Computed values

crystal  space group  case  observed  theory  remark  result
Ag₂AuSb  P6̄m2, hexagonal  -  -  r²SCAN  -  mean density of states in a window of roughly ±0.2 eV centred on E_F 0.331 states/eV per atom
ZnHgTe₂  P4̄m2, tetragonal  +3% equibiaxial strain in (110)  -  PET-OMat-S (machine-learned potential)  -  strain energy 8.001 meV/atom; mean in-plane stress (negative in compression) 1.245 GPa
NaBiF4  R-3m  -  -  GW (G₀W₀@PBE)  -  calculated minimum direct energy gap 7.022 eV
wurtzite GaP  P63mc  +2.4% shear strain between [11-20] and [0001]  GaP (wurtzite, P63mc): band gap = 2.13 eV (nanostructure, 4 K)  r²SCAN  -  calculated band gap 1.66 eV
Al₃GaN₄  P4̄3m, cubic  -  -  GGA-PBEsol  -  Poisson's ratio from the Hill-averaged bulk and shear moduli 0.256; Vickers hardness H_V from an empirical formula 17.47 GPa; aggregate compressional wave velocity V_P 9.382 km s⁻¹; polycrystalline transverse sound velocity 5.371 km s⁻¹; Debye temperature derived from elastic moduli 806.3 K
TaTiSiGe  Pmm2, orthorhombic  +0.8% equibiaxial strain in (010)  -  GGA-PBEsol  -  lattice parameter a 3.542 Å; length of lattice vector b 7.553 Å; unit-cell parameter c 4.671 Å; theoretical density 8.757 g/cm^3; average nearest-neighbor distance 2.580 Å; minimum distance from Ta to its nearest neighbors 2.563 Å
In₂PSb  P3m1, trigonal  -  -  PET-MAD-S 1.6 (machine-learned potential)  -  elastic stiffness c44 19.41 GPa; Poisson's ratio from the Hill-averaged bulk and shear moduli 0.302; Vickers hardness H_V from an empirical formula 3.539 GPa; aggregate compressional wave velocity V_P 3.962 km s⁻¹; polycrystalline transverse sound velocity 2.109 km s⁻¹; Debye temperature derived from elastic moduli 225.4 K
fcc Ni  -  -  bulk modulus = 176 GPa (polycrystal, annealed, commercial purity)  GGA-PBEsol  -  bulk elastic modulus 228 GPa
cubic perovskite TiMgO₃  -  -  -  GGA-PBEsol  -  G_VRH 91.57 GPa; polycrystalline Young's modulus (Hill) 237.3 GPa; elastic stiffness c11 363.4 GPa; elastic stiffness c12 108.5 GPa; elastic stiffness c44 73.21 GPa
chalcopyrite MgSiP₂  -  -  volume = 20.65 Å³/atom (diffraction)  PET-MAD-S 1.6 (machine-learned potential)  -  volume per atom 21.0 Å³ per atom
AlGaNP  Pmm2, orthorhombic  +1% equibiaxial strain in (001)  -  GGA-PBEsol  doubtful  mean density of states in a window of roughly ±0.2 eV centred on E_F 0.029 states/eV per atom
Ti2PtNiSi4  Pm  -  -  GGA-PBE  -  mean density of states in a window of roughly ±0.2 eV centred on E_F 0.604 states/eV per atom
Zn₂HgCdS₄  P3m1, trigonal  -3% equibiaxial strain in (0001)  -  GGA-PBE  -  calculated band gap 0.58 eV
PbCd2I6  R3m  -  -  LDA  -  direction-averaged hole mass m_h (harmonic mean) 0.855 m_0
tetragonal SrC2  I4/mmm  +3% uniaxial strain along [110], other dimensions held  -  GGA-PBE  -  calculated minimum direct energy gap 2.506 eV
CuRu2P2I2  F-43m  -1% uniaxial strain along [111]  -  PET-MAD-S 1.6 (machine-learned potential)  -  volume per atom 21.9 Å³ per atom
CoCuS₂  R3̄m, rhombohedral  -  -  LDA  -  mean density of states in a window of roughly ±0.2 eV centred on E_F 0.627 states/eV per atom; Fermi-surface average of v_F 2.786 10⁵ m/s
Sn₂S₂SeTe  P3m1, trigonal  -2% equibiaxial strain in (0001)  -  LDA  -  mean density of states in a window of roughly ±0.2 eV centred on E_F 0.252 states/eV per atom; strain energy 6.879 meV/atom; mean in-plane stress (negative in compression) -2.320 GPa
ZnAgZrC₂  I4̄m2, tetragonal  -  -  MACE-MPA-0 (machine-learned potential)  -  volume per atom 19.2 Å³ per atom
WNbS₃Te  Pm, monoclinic  +1% equibiaxial strain in (001)  -  PBE+D3(BJ)  -  lattice parameter a 5.797 Å; length of lattice vector b 3.338 Å; unit-cell parameter c 12.28 Å; theoretical density 6.997 g/cm^3; average nearest-neighbor distance 2.476 Å; minimum distance from Nb to its nearest neighbors 2.423 Å
YNaAsBr  R3m, rhombohedral  +2% equibiaxial strain in (0001)  -  HSE06  -  calculated minimum direct energy gap 3.022 eV
AlTiN₂  P4̄m2, tetragonal  -  -  SevenNet-l3i5 (machine-learned potential)  -  bulk elastic modulus 203 GPa
wurtzite BP  P63mc  -  BP (F-43m): shear modulus = 157 GPa (polycrystal, derived from nanoindentation modulus and X-ray bulk modulus), Young's modulus = 324 GPa, Poisson's ratio = 0.19, Vickers hardness = 28 GPa (polycrystal, load 10 N, Vickers microhardness)  LDA  -  G_VRH 169.1 GPa; polycrystalline Young's modulus (Hill) 384.9 GPa; energy relative to the P63/mmc phase -466.9 meV/atom; Poisson's ratio from the Hill-averaged bulk and shear moduli 0.138; Vickers hardness H_V from an empirical formula 25.54 GPa
VTaO₅  Pm, monoclinic  -  -  LDA  -  formation energy per atom -2.81 eV per atom